Computed values

orthorhombic HfSnTe4 (Imma, no. 74) by LDA => electronic density of states near the Fermi level (within about 0.4 eV) 0.508 states/eV per atom
hexagonal NbVN2 (P-6, no. 174), -1.5% (0001) biaxial strain by revPBE => electronic density of states near the Fermi level (within about 0.4 eV) 0.154 states/eV per atom
monoclinic La2Pd2ZnSn (Pc, no. 7), -1.2% (100) biaxial strain by PBEsol => electronic density of states near the Fermi level (within about 0.4 eV) 0.698 states/eV per atom, E(ε) − E(0) 1.268 meV/atom, average of the two in-plane principal stresses (tension taken as positive) -0.750 GPa
orthorhombic NbW3Te8 (Pmm2, no. 25) by LDA => electronic density of states near the Fermi level (within about 0.4 eV) 0.380 states/eV per atom
hexagonal ZrFe6Ge6 (P6/mmm, no. 191), under biaxial strain of +2.4% in the (11-20) plane, other dimensions fixed by r2SCAN => electronic density of states near the Fermi level (within about 0.4 eV) 0.475 states/eV per atom, near-EF spin polarization -20.56 %, largest single-site spin moment (m_max) 2.634 μ_B, E(ε) − E(0) 15.29 meV/atom, average of the two in-plane principal stresses (tension taken as positive) 7.166 GPa; vs experiment: unstrained ZrFe6Ge6 (P6/mmm): ordered moment = 1.96 μB (for Fe, 2 K, powder neutron diffraction)
trigonal Hf2Si4C3Ge3 (P3m1, no. 156) by PBE+SOC => electronic density of states near the Fermi level (within about 0.4 eV) 0.131 states/eV per atom
trigonal Hf3NbFe8 (P3m1, no. 156), ferromagnetic by LDA => electronic density of states near the Fermi level (within about 0.4 eV) 1.192 states/eV per atom, near-EF spin polarization -8.32 %, largest single-site spin moment (m_max) 1.579 μ_B
orthorhombic AuNi3Sn4 (Pmma, no. 51), same cell size and shape as AuCu3Sn4 by vdW-DF-cx => electronic density of states near the Fermi level (within about 0.4 eV) 0.558 states/eV per atom
monoclinic RuNb2CN2 (C2/m, no. 12), P = 8 GPa by PBE => electronic density of states near the Fermi level (within about 0.4 eV) 0.426 states/eV per atom
Hf3Al3C5 (P63/mmc), at 5 GPa by vdW-DF-C09 => electronic density of states near the Fermi level (within about 0.4 eV) 0.081 states/eV per atom
Li4Fe3CoO8 (R-3m), -1% uniaxial strain along [0001] by PBE => electronic density of states near the Fermi level (within about 0.4 eV) 0.554 states/eV per atom, near-EF spin polarization 0.61 %, largest single-site spin moment (m_max) 3.698 μ_B
trigonal W2MoReS8 (P3m1, no. 156), P = 8 GPa by GFN1-xTB (tight binding) => electronic density of states near the Fermi level (within about 0.4 eV) 0.245 states/eV per atom
trigonal Ti3Ta3Ru4Cu2 (P-3m1, no. 164), -1.2% (0001) biaxial strain by r2SCAN (remark: doubtful: the average over energy may be far from the value at the Fermi level itself, and can even change the other way) => electronic density of states near the Fermi level (within about 0.4 eV) 0.498 states/eV per atom
tetragonal K3Re2OBr10 (I4/mmm, no. 139) by PBE (remark: doubtful: the average over energy may be far from the value at the Fermi level itself, and can even change the other way) => electronic density of states near the Fermi level (within about 0.4 eV) 0.336 states/eV per atom, near-EF spin polarization -36.98 %
tetragonal Mn2HgTe3 (I-4m2, no. 119), ISPIN = 1 by PBEsol => electronic density of states near the Fermi level (within about 0.4 eV) 1.300 states/eV per atom, ΔE vs. FM start 1058 meV per Mn atom
orthorhombic Sr4Fe4O11 (Cmmm, no. 65), -2% [001] uniaxial strain by r2SCAN => electronic density of states near the Fermi level (within about 0.4 eV) 0.193 states/eV per atom, near-EF spin polarization -39.04 %, largest single-site spin moment (m_max) 3.824 μ_B, E(ε) − E(0) 4.189 meV/atom, tension-positive uniaxial stress -5.398 GPa; vs experiment: unstrained Sr4Fe4O11 (Cmmm): ordered moment = 3.55 μB (for Fe, the largest, as the other Fe site stays paramagnetic)
monoclinic Ta3Nb3C2N4 (Cm, no. 8), +2% (001) biaxial strain by PBEsol => electronic density of states near the Fermi level (within about 0.4 eV) 0.339 states/eV per atom, E(ε) − E(0) 15.91 meV/atom, average of the two in-plane principal stresses (tension taken as positive) 11.73 GPa
ZrTi2N3 (Cmcm) by PBEsol => electronic density of states near the Fermi level (within about 0.4 eV) 0.403 states/eV per atom, ΔE vs. I4/mmm order 2.738 meV/atom
monoclinic La2V2O9 (C2/m, no. 12), same cell size and shape as La2Ta2O9 by PBE => electronic density of states near the Fermi level (within about 0.4 eV) 0.164 states/eV per atom
spinel LiTi2O4, under biaxial strain of +1.5% in the (001) plane, other dimensions fixed by AM05 => electronic density of states near the Fermi level (within about 0.4 eV) 0.338 states/eV per atom
Be2Ru (P63/mmc) by PW91 => electronic density of states near the Fermi level (within about 0.4 eV) 0.626 states/eV per atom
MoReS2Se2 (Cm) by LDA => electronic density of states near the Fermi level (within about 0.4 eV) 0.401 states/eV per atom
hexagonal MnMoN2 (P-6m2, no. 187), P = 3 GPa by LDA => electronic density of states near the Fermi level (within about 0.4 eV) 0.430 states/eV per atom, largest single-site spin moment (m_max) 2.386 μ_B
orthorhombic Ti10Ge5Si (Amm2, no. 38), under biaxial strain of +3% in the (100) plane, other dimensions fixed by PBEsol => electronic density of states near the Fermi level (within about 0.4 eV) 0.751 states/eV per atom, E(ε) − E(0) 31.33 meV/atom, average of the two in-plane principal stresses (tension taken as positive) 10.19 GPa